Computed values

Be2PdNi2 in I4/mmm, #139 / a learned potential, on a structure that the potential relaxed and DFT didn't / MLIP-relaxed volume (no DFT relaxation): 10.01 Å³ per atom / energy of formation ΔEf from a machine-learned interatomic potential at the geometry optimized with that potential rather than DFT: -0.412 eV per atom / ML-potential decomposition energy (negative if stable, structure relaxed by the potential and not by DFT): 34 meV per atom
Ni2La3B2N3 in I4/mmm, #139 / GGA-PBE / enthalpy of formation: -1.0 eV per atom
Cs4Ni3PtO8 in Cm / r²SCAN / cell volume per atom: 23 Å³ per atom
LaBN2 in R-3c, #167 / r2SCANh / cell volume per atom: 13 Å³ per atom; vs experiment: LaBN2 (P-1): volume = 12.64 Å³/atom (diffraction)
BeLiN in I4/mcm, #140 / r²SCAN / enthalpy of formation: -0.8 eV per atom
OsULiO6 in R3, #146 / r2SCAN+U / maximum on-site magnetic moment: 1.22 μ_B / magnetization: 0.00 T / energy advantage of parallel spin alignment over the best alternative arrangement: -61.2 meV per magnetic atom
RbSnICl2 in Pnma / r2SCAN+rVV10 / enthalpy of formation: -1.4 eV per atom
PbAu2PtCa4 in P4/mmm, #123 / r²SCAN / enthalpy of formation: -0.8 eV per atom